## GeSe2 (I-42d, tetragonal), uniaxial strain ∥ [001]: +4.5%
PET-OMat-S (machine-learned potential) results
lowest Γ-point phonon frequency excluding acoustic modes (imaginary reported as negative): 46.31 cm-1

## FeSi-type RuSi (P213), at 6 GPa
GW (G0W0@PBE) results
remark: doubtful: the step to a band edge, which was taken from another method's bands, may not hold here
calculated band gap: 0.35 eV
experimental value: RuSi (P213) at ambient pressure: band gap 0.31 eV (activated resistivity)

## Ni5PdPt3Fe3 (Pm, monoclinic)
GGA-PBE results
unit-cell edge length a: 5.274 Å
unit-cell parameter b: 3.711 Å
lattice parameter c: 8.329 Å
density ρ: 12.36 g cm⁻³
average nearest-neighbor distance ⟨dNN⟩: 2.538 Å
conventional unit cell angle β: 108.2 °

## Sc5YN6 (P-3m1, trigonal)
PET-OMAD-S (machine-learned potential) results
Hill-averaged shear modulus GH: 156.2 GPa
isotropic Young's modulus in the Voigt–Reuss–Hill (VRH) scheme: 369.9 GPa
stiffness matrix element C11: 400.4 GPa
stiffness matrix element C12: 93.43 GPa
stiffness matrix element C13: 88.80 GPa
stiffness matrix element C33: 410.6 GPa

## T1-phase NbNaO3 (Cmcm, orthorhombic), biaxially strained by -4.5% in the (001) plane, cell otherwise fixed
GGA-PBEsol results
conduction-band effective mass: 0.44 m_e

## NbInPb2O6 (P4/mmm, tetragonal)
PBEsol+U results
conduction-band effective mass: 0.42 m_e

## Cd2MgPAs (P3m1, trigonal)
TPSS results
formation enthalpy: -0.24 eV per atom

## ordered In0.5Ga0.5BN2 (P-42m, tetragonal)
PET-OMAD-S+D3(BJ) (machine-learned potential) results
stiffness matrix element C44: 107.0 GPa

## Al3Co (P4/mmm, tetragonal), under biaxial strain of +0.8% in the (001) plane
PET-OMat-S (machine-learned potential) results
lowest Γ-point phonon frequency excluding acoustic modes (imaginary reported as negative): 60.93 cm-1

## W3NbS8 (P-6m2, hexagonal)
rev-vdW-DF2 results
formation enthalpy: -1.02 eV per atom

## TaScO4 (P-4m2, tetragonal), pressurized to 7.5 GPa
LDA results
hole effective mass (harmonic mean over directions): 1.108 m_e

## ScLuO3 (R3m, rhombohedral)
GGA-PBEsol results
atomic volume: 12.8 Å^3/atom

## Ge7Sn (P3m1)
GGA-PBEsol results
density ρ: 5.369 g cm⁻³
average nearest-neighbor distance ⟨dNN⟩: 2.483 Å
unit-cell edge length a: 4.081 Å
lattice parameter c: 13.45 Å
mean distance d_avg of the 4 nearest atoms from the Sn site: 2.584 Å

## Ge5Si11 (Pm), +1% biaxial strain in the (010) plane
Tersoff (force field) results
strain energy Es: 2.425 meV/atom
average in-plane normal stress (+ tensile, − compressive): 1.828 GPa

## SnKI2Br (Amm2, orthorhombic)
r²SCAN results
largest Br–ligand distance in the first coordination shell: 3.346 Å

## Cd2AsCl (R3m, rhombohedral)
SevenNet-l3i5+D3(BJ) (machine-learned potential) results
remark: doubtful: the cell is unstable against strain in DFT
Hill-averaged shear modulus GH: 7.47 GPa
isotropic Young's modulus in the Voigt–Reuss–Hill (VRH) scheme: 20.84 GPa
stiffness matrix element C11: 63.74 GPa
stiffness matrix element C12: 42.07 GPa
stiffness matrix element C13: 19.03 GPa
stiffness matrix element C33: 35.07 GPa

## rutile SnO2 (P42/mnm)
GGA-PBEsol results
Hill-averaged shear modulus GH: 87.76 GPa
isotropic Young's modulus in the Voigt–Reuss–Hill (VRH) scheme: 228.2 GPa
stiffness matrix element C11: 228.6 GPa
stiffness matrix element C12: 161.2 GPa
stiffness matrix element C13: 142.7 GPa
stiffness matrix element C33: 402.5 GPa
experimental value: shear modulus 101.8 GPa (single crystal, average of measured elastic constants), Young's modulus 230 GPa (typical, dense ceramic), C11 261.7 GPa (cassiterite (rutile structure), 298 K), C12 177.2 GPa (cassiterite (rutile structure), 298 K), C13 155.5 GPa (cassiterite (rutile structure), 298 K), C33 449.6 GPa (single crystal)

## In2O3 (Pnma, orthorhombic)
r²SCAN results
atomic volume: 11.9 Å^3/atom
experimental value: In2O3 (R-3c): volume 12.61 Å³/atom (diffraction)

## S (P3_121, trigonal)
PBE+D4 results
lowest Γ-point phonon frequency excluding acoustic modes (imaginary reported as negative): 146.2 cm-1

## PbTe (P63/mmc)
r²SCAN results
hole effective mass (harmonic mean over directions): 0.220 m_e
experimental value: PbTe (Fm-3m): hole mass 0.2 m_e (overall value)

## Ti2PbSrO6 (Imm2, orthorhombic)
GGA-PBEsol results
density ρ: 6.693 g cm⁻³
average nearest-neighbor distance ⟨dNN⟩: 2.023 Å
unit-cell edge length a: 5.551 Å
unit-cell parameter b: 7.785 Å
lattice parameter c: 5.587 Å
mean distance d_avg of the 12 nearest atoms from the Pb site: 2.781 Å

## AlN, uniaxial strain ∥ [11-20]: -1.5%
revPBE+D3 results
calculated smallest valence-to-conduction band gap at the same k-point: 4.324 eV
experimental value: unstrained AlN (hexagonal, P63mc): band gap 6.0 eV

## ordered CuS0.5Se0.5 (P3m1, trigonal), under biaxial strain of -0.75% in the (0001) plane
vdW-DF2 results
density of states N(E) averaged over approximately EF ± 0.4 eV: 0.301 states/eV per atom

## ordered Hf0.5Zr0.5NF (P-4m2, tetragonal), uniaxial strain ∥ [110]: +2%
GGA-PBE results
strain energy Es: 4.909 meV/atom
uniaxial normal stress (compression negative): 7.840 GPa